r2SCAN run on YAlF6 in Fm-3m finished: pressure derivative of the highest zone-centre vibrational frequency = 10.20 cm⁻¹ per GPa, mode Grüneisen parameter of the highest-frequency zone-center phonon = 1.55, pressure coefficient of the highest-frequency Raman-active mode = 10.20 cm⁻¹ per GPa, lowest mode Grüneisen parameter among Γ-point phonons above 50 cm⁻¹ = -0.81, B (hydrostatic compression) = 100 GPa, ω_max(Γ) without LO-TO splitting = 660 cm-1
PBEsol run on Cr4Ta2Si5 in Ibam finished: pressure derivative of the highest zone-centre vibrational frequency = 3.43 cm⁻¹ per GPa, mode Grüneisen parameter of the highest-frequency zone-center phonon = 1.50, pressure coefficient of the highest-frequency Raman mode = 3.43 cm⁻¹ per GPa, lowest mode Grüneisen parameter among Γ-point phonons above 50 cm⁻¹ = 1.15, B (hydrostatic compression) = 233 GPa, ω_max(Γ) without LO-TO splitting = 533 cm-1
r2SCAN run on orthorhombic IrSi finished: pressure derivative of the highest zone-centre vibrational frequency = 1.71 cm⁻¹ per GPa, mode Grüneisen parameter of the highest-frequency zone-center phonon = 0.84, pressure coefficient of the highest-frequency Raman mode = 5.13 cm⁻¹ per GPa, lowest mode Grüneisen parameter among Γ-point phonons above 50 cm⁻¹ = 0.40, B (hydrostatic compression) = 214 GPa, ω_max(Γ) without LO-TO splitting = 434 cm-1
r2SCAN run on Tm15H4O15F11 in P3m1 finished: pressure derivative of the highest zone-centre vibrational frequency = 26.28 cm⁻¹ per GPa, mode Grüneisen parameter of the highest-frequency zone-center phonon = 3.08, pressure coefficient of the highest-frequency Raman-active mode = 26.28 cm⁻¹ per GPa, lowest mode Grüneisen parameter among Γ-point phonons above 50 cm⁻¹ = 0.49, B (hydrostatic compression) = 132 GPa, ω_max(Γ) without LO-TO splitting = 1128 cm-1
r2SCAN run on YF3 in P-3c1 finished: pressure derivative of the highest zone-centre vibrational frequency = 4.99 cm⁻¹ per GPa, mode Grüneisen parameter of the highest-frequency zone-center phonon = 1.41, pressure coefficient of the highest-frequency Raman-active mode = 4.99 cm⁻¹ per GPa, lowest mode Grüneisen parameter among Γ-point phonons above 50 cm⁻¹ = -2.83, B (hydrostatic compression) = 137 GPa, ω_max(Γ) without LO-TO splitting = 486 cm-1; vs expt.: YF3 (Pnma): highest zone-centre phonon 514 cm⁻¹ (295 K, polarized Raman)
r2SCAN run on BeNi11Ge4 in I41/amd finished: pressure derivative of the highest zone-centre vibrational frequency = 3.84 cm⁻¹ per GPa, mode Grüneisen parameter of the highest-frequency zone-center phonon = 2.06, pressure coefficient of the highest-frequency Raman mode = 3.84 cm⁻¹ per GPa, lowest mode Grüneisen parameter among Γ-point phonons above 50 cm⁻¹ = 1.60, B (hydrostatic compression) = 209 GPa, ω_max(Γ) without LO-TO splitting = 389 cm-1
r2SCAN run on AlReGe in P4/nmm finished: pressure derivative of the highest zone-centre vibrational frequency = 2.79 cm⁻¹ per GPa, mode Grüneisen parameter of the highest-frequency zone-center phonon = 1.36, pressure coefficient of the highest-frequency Raman mode = 2.79 cm⁻¹ per GPa, lowest mode Grüneisen parameter among Γ-point phonons above 50 cm⁻¹ = 1.31, B (hydrostatic compression) = 205 GPa, ω_max(Γ) without LO-TO splitting = 422 cm-1
r2SCAN+U run on V3HfO8 in Pc finished: pressure derivative of the highest zone-centre vibrational frequency = 2.07 cm⁻¹ per GPa, mode Grüneisen parameter of the highest-frequency zone-center phonon = 0.47, pressure coefficient of the highest-frequency Raman mode = 2.07 cm⁻¹ per GPa, B (hydrostatic compression) = 190 GPa, ω_max(Γ) without LO-TO splitting = 832 cm-1